DFT results

Compound	Symmetry	System	expt.	Method	Remark	Result
Zr₄PdPtSi₄	C2/m	-	-	HSE12	-	density of states within about 0.4 eV of the Fermi level 0.390 states/eV per atom; energy of mixing from Zr2PtSi2 and Zr2PdSi2 in the Immm structure -1.748 meV/atom
Ba2MgS3	Immm	-	-	GLLB-SC	doubtful	hole mass (harmonic mean over directions) 0.817 m_e
Ti₃Mo₃IrCu	R3	-	-	LDA	doubtful: it includes the strain energy of another functional's geometry	formation energy -0.26 eV/atom
Mo₃As	Pm3̄n	on the lattice of Nb3As	-	r²SCAN	doubtful; without LO-TO splitting	highest zone-center phonon 203 cm-1
MoPt₂S₆	C2/m	-	-	r2SCAN+rVV10	-	formation energy -0.51 eV/atom
GeSi₆C	R3m	+2.4% uniaxial strain along [1-100]	-	r²SCAN	-	lowest optical phonon at the zone centre (negative if imaginary) 90.96 cm⁻¹
Sc₃Ru₃BP₂	P6̄2m	-	-	PET-OMat-S (machine-learned potential)	-	lowest optical phonon at the zone centre (negative if imaginary) 155.1 cm⁻¹
Sc₃GeSe₂	Immm	+3% uniaxial strain along [100]	-	r²SCAN	-	lowest optical phonon at the zone centre (negative if imaginary) 112.7 cm⁻¹
ScIn₃	I4/mmm	-	-	GGA-PBEsol	-	resistivity times mean free path, ρλ (in the basal plane) 11.76 10⁻¹⁶ Ω m²; resistivity times mean free path, ρλ (along c) 9.521 10⁻¹⁶ Ω m²
Na₂LiH₃I₂ClBr₃	P1	-	-	r²SCAN	-	elastic Debye temperature 96.20 K
ordered SnW₀.₅Mo₀.₅Te₄	P3m1	-	-	v2-sregTM	-	density of states within about 0.4 eV of the Fermi level 0.372 states/eV per atom
YGa₂	Cmcm	-	-	PET-OMAD-S (machine-learned potential)	-	lowest optical phonon at the zone centre (negative if imaginary) -49.91 cm⁻¹
Cs₂GeP₂	Ibam	-2.4% biaxial strain in the (100) plane	-	HSEsol+SOC	-	calculated band gap 1.85 eV
Ba₂Sn₃O₈	C2/m	-	-	vdW-DF3-opt1	-	volume 16.3 Å³/atom
HgBe₂S₂Te	P3m1	-	-	HSE	-	formation energy -0.53 eV/atom
FrTl₂NbS₄	I4̄2m	-	-	HSE	-	calculated band gap 3.35 eV
AgHg₂Ga	R3m	-	-	HSE	-	lowest optical phonon at the zone centre (negative if imaginary) 34.58 cm⁻¹
CuCo₅	P6̄2m	-	-	HSE	-	magnetic moment 1.62 μB/atom
CaCO3	Imm2	-	CaCO3 (R-3c): volume = 12.25 Å³/atom (295 K, diffraction)	SevenNet-0 (machine-learned potential)	-	volume 12.4 Å³/atom
Mn₂NiSi	P4/mmm	-	-	GGA-PBEsol	without LO-TO splitting	highest zone-center phonon 374 cm-1
ordered CaPd₂Si₀.₅Ge₀.₅As	Amm2	-	-	PET-MAD-S 1.6 (machine-learned potential)	-	shear modulus (Hill average) 31.82 GPa; Young's modulus (Hill average) 85.63 GPa; highest zone-centre vibration of the computed cell 338.9 cm⁻¹; energy of mixing from CaPd2SiAs and CaPd2GeAs in the I4mm structure -1.088 meV/atom; Poisson's ratio (Hill average) 0.346; longitudinal speed of sound in a polycrystal 4.448 km/s
SrSn₂Te₃	P3̄m1	-	-	rSCAN	-	volume 34.6 Å³/atom
Mg₃Co₂Ga	P4/mmm	-	-	PBEsol+DMFT	-	largest lasting moment of a d shell in the paramagnet 0.484 μB; largest instantaneous moment of a d shell 1.373 μB; mass enhancement of the quasiparticles 1.896
La₂SeSHF	P3m1	1 + 1 superlattice	-	SevenNet-l3i5 (machine-learned potential)	-	elastic Debye temperature 314.1 K